Simulation summary

r²SCAN0 gives Li₂GeO₃ (Cmc2₁) a formation energy per atom of -2.2 eV per atom.

In experiments on GeP (C2/m), the formation enthalpy is -0.11 eV/atom (298.15 K). revPBE+D3 predicts that monoclinic GeP has a formation energy per atom of 0.0 eV per atom.

In the lab, Co2TiGa (Fm-3m) shows a formation enthalpy of -216.8 kJ/mol (powder, 298 K, high-temperature direct synthesis calorimetry). r²SCAN+D4 gives Co₂TiGa (Fm3̄m) a formation energy per atom of -0.5 eV per atom.

r²SCAN0 predicts that Tm2ZnS4 (Pnma) has a formation energy per atom of -2.1 eV per atom.